Computed values

Within r2SCAN meta-GGA, Zr3NiGe2Si2 [Pmm2] is found to have a DOS within ~0.2 eV of E_F of 0.349 states/eV per atom.
Within r2SCAN meta-GGA, CuV2O6 [P-1] (-1% uniaxial strain parallel to [001]) is found to have a maximum atom-resolved spin moment of 0.661 Bohr magnetons, a strain energy of 0.263 meV/atom and a σ_uniaxial (tensile > 0) of -0.711 GPa. Measurements on CuV2O6 (P-1) find an ordered moment of 0.72 μB (for Cu, assuming one of two possible magnetic structures, extrapolated to 0 K, by neutron diffraction, on a powder).